crystal  space group  case  observed  theory  remark  result
ZrTi3O8  Pm  neutral Ti vacancy (site 1 of 3), 24-atom cell, from the pure elements  -  PBEsol  -  formation energy 13.9 eV
TiNbO$_{4}$ (1 0 0) surface  Cmmm, #65  13.2 Å film  -  PBEsol  -  surface energy 0.7 J/m2
tetragonal SrTiO$_{3}$ (1 0 0) surface  -  5.5 Å film  bulk SrTiO3 (perovskite, I4/mcm): band gap 3.26 eV (single crystal, 3 K, optical absorption)  PBEsol  -  calculated smallest direct gap 3.179 eV
MnBi2Te4  R-3m  Pb substituting for Mn, 1 in 4  -  PBE+D3(BJ)  -  lattice constant a 4.330 Å; lattice constant c 40.39 Å; mean distance from the doped site to its 6 nearest neighbours 3.128 Å; change in volume per atom 2.464 %
InAlO$_{3}$  R3c, #161  Ga$_{\mathrm{Al}}$, 1 in 8  -  PET-OMat-S (machine-learned potential)  -  substitution energy 3.0 eV
Ca2AgZn  Amm2  (010) surface, 8.1 Å film  -  PBEsol  -  surface energy 0.7 J/m2
FeCo2Ni  P4/mmm  Zn substituting for Fe, 25% Zn  -  WC  -  density of states within about 0.4 eV of the Fermi level 1.103 states/eV per atom; spin polarisation near the Fermi level -44.96 %; net spin moment of the cell 21.86 μB; largest spin moment on one atom 2.555 μB
Ti$_{4}$TaNbMoAl$_{9}$  Pmmm, #47  -  -  r2SCAN+rVV10  doubtful: it includes the strain energy of another functional's geometry  formation energy -0.4 eV/atom
AlSb  -  -  -  SevenNet-l3i5 (machine-learned potential)  -  highest zone-centre vibration of the computed cell 278.8 cm⁻¹
Li$_{2}$TaNbO$_{6}$  R3, #146  neutral Nb$_{\mathrm{Ta}}$, 40-atom cell, from the pure elements  -  WC  doubtful: it includes the strain energy of another functional's geometry  formation energy 0.8 eV
PtPdGeSi (0 1 0) surface  Pmc2$_{1}$, #26  18.5 Å film  -  PBE  -  density of states within about 0.2 eV of the Fermi level 0.403 states/eV per atom
Bi$_{3}$Sb$_{2}$AsSe$_{3}$Te$_{6}$  -  2D form  -  rVV10  doubtful  electron affinity 4.9 eV
FeB-type HfSi  Pnma  (001) surface, 7.8 Å film  -  LDA  -  mean distance to the nearest neighbour 2.517 Å; distance between the film's outermost nuclei 6.721 Å; shortest distance between two atoms 2.393 Å
MoCoSi  F-43m  (110) surface, 5.9 Å film  -  PBEsol  -  density of states within about 0.2 eV of the Fermi level 0.633 states/eV per atom
Co$_{3}$NiSi$_{4}$  P2$_{1}$, #4  -  -  PBE  -  lattice constant a 4.441 Å; lattice constant b 4.446 Å; lattice constant c 8.897 Å; density 6.577 g/cm³; mean distance to the nearest neighbour 2.326 Å; β of the conventional cell 90.21 °
A15 Nb3Ge  Pm-3n  Sb substituting for Ge, 1 in 8  -  r2SCAN  doubtful  density of states within about 0.4 eV of the Fermi level 0.917 states/eV per atom
BiGaO3  R3c  (11-20) surface, 5.5 Å film  -  PBEsol+D3  -  ionization potential 5.1 eV
MnFe$_{5}$  P-3m1, #164  Cr$_{\mathrm{Fe}}$ (next to 6 Fe and 2 Mn), 6.67% Cr  -  PBEsol  doubtful  density of states within about 0.4 eV of the Fermi level 1.032 states/eV per atom; spin polarisation near the Fermi level 35.61 %; net spin moment of the cell 31.76 μB; largest spin moment on one atom 2.131 μB
CoNiSi4  P4/mmm  (101) surface, 6.2 Å film  -  PBE  -  surface energy 1.2 J/m2
Ba$_{2}$CaPbNb$_{4}$O$_{12}$  I4/mmm, #139  -  -  vdW-DF2  doubtful: it includes the strain energy of another functional's geometry  formation energy -2.9 eV/atom
SnHfSiO$_{6}$  P2, #3  -  -  MACE-MPA-0+D3(BJ) (machine-learned potential)  -  highest zone-centre vibration of the computed cell 970.7 cm⁻¹
Au$_{2}$Cu  P-3m1, #164  -  -  PBE  doubtful  density of states within about 0.4 eV of the Fermi level 0.324 states/eV per atom
Li$_{5}$GaN$_{2}$Te  P4/mmm, #123  As$_{\mathrm{Te}}$, 1 in 4  -  SevenNet-0 (machine-learned potential)  -  substitution energy 0.1 eV
NbWTe₃S  -  sheet  -  PET-OMAD-S (machine-learned potential)  -  energy of mixing from NbWS4 and NbWTe4 as such sheets 13.00 meV/atom
Mg$_{2}$ZnCuO$_{4}$  Pm, #6  -  -  MACE-MPA-0 (machine-learned potential)  doubtful: the cell and its end members may not have kept one structure  energy of mixing from MgZnO2 and MgCuO2 in the Pmn21 structure 41.71 meV/atom
InGa$_{5}$PAs$_{5}$  P3m1, #156  neutral Cu$_{\mathrm{i}}$, 36-atom cell, from the pure elements  -  PBE+D3  doubtful: it includes the strain energy of another functional's geometry  formation energy 1.9 eV
HfTi$_{2}$N$_{3}$  P-3m1, #164  -  -  PBE+rVV10L  -  density of states within about 0.4 eV of the Fermi level 0.363 states/eV per atom
GaAlO$_{3}$  R32, #155  -  GaAlO3 (alloy, R-3c): band gap 6.45 eV (film, XPS energy-loss onset)  HSE06@PBE  -  calculated band gap 5.8 eV
Al3SbAs2  P3m1  (11-20) surface, 4.2 Å film  -  HSE06@PBE  -  calculated band gap 2.4 eV
RuFe  -  (110)-cut slab, about 8 Å thick, with Os for the outermost Ru  -  LDA  -  magnetic moment 1.0 μB/atom
vacancy-ordered double perovskite Rb2WCl6  Fm-3m  -  formation enthalpy -1429 kJ/mol, or -1.646 eV/atom (single crystal, 298 K)  PET-MAD-S 1.6 (machine-learned potential)  -  formation energy -1.6 eV/atom
SiC  P3m1, #156  neutral Va$_{\mathrm{C}}$ (site 2 of 3), 24-atom cell  -  PBE  -  largest shift of a host atom 0.256 Å